Simulation summary

Compound & Symmetry & Functional & Result & lab value \\
\hline
AlB2-type zirconium boride & - & LDA & electronic DOS in a window of about ±0.4 eV centered on the Fermi energy 0.106 states/eV per atom; arithmetic mean of the Voigt and Reuss shear moduli 254.0 GPa; E$_{Hill}$ 577.2 GPa; C$_{11}$ 611.8 GPa; C$_{12}$ 60.22 GPa; C$_{13}$ 137.4 GPa & shear modulus 225 GPa (ceramic), Young's modulus 503 GPa (297 K), C11 567.8 GPa (single crystal, 300 K), C12 57 GPa (hexagonal), C13 121 GPa (hexagonal) \\
cubic MgTiIrZn & F$\bar{4}$3m, cubic & SevenNet-0 (machine-learned potential) & cell volume per atom 16 Å³/atom & - \\